Calculated properties

A15 triniobium aluminide, ε_biax = -0.5% in the (110) plane | GGA-PBEsol (remark: doubtful) | strain energy per atom -1.357 meV/atom
Sn₃Cu₂Ni₆Pd (space group #164), ε_biax = -1.5% in the (0001) plane | GGA-PBEsol | lattice parameter along the a axis 4.128 Å | lattice parameter c 10.44 Å | mass density 10.15 g/cm^3 | average nearest-neighbor distance ⟨d_NN⟩ 2.510 Å | shortest Cu–neighbor distance in the first coordination shell 2.502 Å | longest Cu bond length in the first coordination shell 2.599 Å
cubic perovskite VSrO₃, ε_biax = +1.2% in the (110) plane | SevenNet-0 (machine-learned potential) | atomic volume 12 Å3/atom; vs measured: unstrained VSrO3 (Pm-3m): volume = 11.32 Å³/atom (diffraction)
LaFe3Si2 (space group P6/mmm) | WC (remark: not the ground state; doubtful: it includes the strain energy of another functional's geometry) | ΔE_f -0.5 eV/atom